DFT results

Task: estimate the vdW-DF-C09 result for strontium incorporated on the lanthanum sublattice (Sr<sub>La</sub>) in LaTi<sub>2</sub>O<sub>6</sub> (space group I-42m) (site fraction 1/4) (remark: doubtful: it includes the strain energy of another functional's geometry).
Answer: energy of substitution 2.71 eV

Q: What does TM give for a freestanding sheet of NbMoS<sub>3</sub>Se (space group Pm) (2-layer)?
A: The average DOS within approximately ±0.2 eV of the Fermi level is 0.558 states/eV per atom.

Q: What does PBEsol give for ZrTiV2N4 (space group R3m)?
A: The ΔH<sub>f</sub> is -1.49 eV per atom.

Task: estimate the PBEsol result for a Sr<sub>2</sub>IrGa<sub>2</sub>(010) slab (space group C2/m) (8.7 Å slab).
Answer: E<sub>vac</sub> − E<sub>F</sub> 3.08 eV

Q: What does HSE06 give for tellurium incorporated on the bromine sublattice (Te<sub>Br</sub>) (site 1 of 2) in Cs<sub>4</sub>HBr<sub>3</sub> (space group Cmmm) (doped with 16.7% tellurium)?
A: The calculated widest band gap in the vicinity of the Fermi level is 3.004 eV and the net spin magnetic moment per cell is 1 μB.

Q: What does HSE06 give for phosphorus incorporated on the carbon sublattice (P<sub>C</sub>) in Mn<sub>2</sub>ZnC (space group R-3m) (site fraction 1/7)?
A: The average DOS within approximately ±0.4 eV of the Fermi level is 0.322 states/eV per atom, the spin polarisation in the vicinity of the Fermi level is -10.50 % and the largest atomic spin magnetic moment is 3.344 μB.

Task: estimate the r2SCAN result for a neutral rhodium vacancy (V<sub>Rh</sub>) (next to 1 Al and 11 Rh) in Rh<sub>8</sub>Al (space group I4/mmm) (Rh-rich case, periodic cell with 27 atoms).
Answer: defect formation enthalpy ΔH<sub>f</sub> 1.91 eV

Q: What does LDA give for a freestanding sheet of MoSn<sub>4</sub>S<sub>10</sub> (space group C2/m) (1 monolayer)?
A: The net magnetic moment μ is 0.06 μB per atom.

Task: estimate the vdW-DF result for a neutral titanium vacancy (V<sub>Ti</sub>) in Ti<sub>2</sub>TaGe<sub>2</sub> (space group P4/mbm) (30-atom supercell).
Answer: average DOS within approximately ±0.4 eV of the Fermi level 0.587 states/eV per atom

Task: estimate the PBEsol result for magnesium incorporated on the bismuth sublattice (Mg<sub>Bi</sub>) in Bi<sub>2</sub>Pd (space group Fm-3m) (site fraction 1/16).
Answer: average DOS within approximately ±0.4 eV of the Fermi level 0.415 states/eV per atom

Q: What does vdW-DF2 give for dibarium trisilicate (space group P2<sub>1</sub>/c) (remark: doubtful: it includes the strain energy of another functional's geometry)?
A: The ΔH<sub>f</sub> is -3.20 eV per atom.
In the lab, it shows a formation enthalpy of -1000.2 kcal/mol (298 K).

Task: estimate the vdW-DF2 result for neutral hydrogen at an interstitial site (H<sub>i</sub>) in Ba<sub>3</sub>PdSn<sub>3</sub> (space group P-1) (28-atom supercell).
Answer: average DOS within approximately ±0.4 eV of the Fermi level 0.567 states/eV per atom

Q: What does vdW-DF2 give for oxygen incorporated on the nitrogen sublattice (O<sub>N</sub>) in nickel cyanamide (space group Cmcm) (site fraction 1/16) (remark: doubtful)?
A: The net spin magnetic moment per cell is 0.008 μB and the largest atomic spin magnetic moment is 1.166 μB.

Task: estimate the MN15-L result for a neutral K vacancy (12-fold site) in K3BiAs6Se12 (space group P-3) (44-atom cell).
Answer: calculated widest band gap in the vicinity of the Fermi level 1.965 eV and calculated highest occupied to lowest unoccupied eigenvalue gap 0.000 eV

Q: What does PBEsol give for the (11-20) surface of CdZn3S2Te2 (space group P3m1) (4.1 Å film)?
A: The calculated band-gap energy is 2.48 eV.

Q: What does PBEsol give for RhPt<sub>2</sub>Zn (space group R-3m)?
A: The bulk modulus is 243 GPa.

Task: estimate the PBEsol result for a SrMn<sub>2</sub>F<sub>6</sub>(010) slab (space group C2/m) (6.1 Å slab) (remark: not the ground state).
Answer: ionisation energy 4.17 eV

Task: estimate the HSE06+D3(BJ) result for neutral tellurium on the zirconium site (Te<sub>Zr</sub>) in HfZr<sub>2</sub>NbTe<sub>8</sub> (space group P-1) (24-atom supercell).
Answer: average DOS within approximately ±0.4 eV of the Fermi level 0.303 states/eV per atom

Task: estimate the r2SCAN result for TiVS<sub>3</sub> (space group P2<sub>1</sub>/m).
Answer: V/N 16.6 Å3/atom

Task: estimate the r²SCAN+D3(BJ) result for a freestanding sheet of SbGaTe<sub>3</sub> (space group P2<sub>1</sub>/m) (1 monolayer).
Answer: conduction band minimum below the vacuum level 4.50 eV

Task: estimate the PBEsol result for Sr2LaMn2O7 (space group I4mm).
Answer: average DOS within approximately ±0.4 eV of the Fermi level 0.144 states/eV per atom, spin polarisation in the vicinity of the Fermi level 34.29 % and largest atomic spin magnetic moment 2.917 μB
When Sr2LaMn2O7 (bilayer Ruddlesden-Popper, tetragonal, type-A AFM, I4/mmm) is measured, the ordered moment is 2.63 μB (for Mn, 20 K, single crystal neutron diffraction).

Task: estimate the PBEsol result for an antifluorite lithium sulphide(110) slab (16.0 Å slab).
Answer: mean nearest-neighbor separation 2.418 angstrom, film thickness t from the outermost nuclear positions 13.93 angstrom and minimum nearest-neighbour distance 2.371 angstrom

Task: estimate the PBEsol result for CaAgNi4 (space group I-4m2).
Answer: Debye temperature Θ<sub>D</sub> from the average sound velocity 402.9 K

Task: estimate the MVS result for ScZrAl (space group I4mm).
Answer: average DOS within approximately ±0.2 eV of the Fermi level 0.667 states/eV per atom and Fermi velocity averaged over the Fermi surface 3.756 10⁵ m/s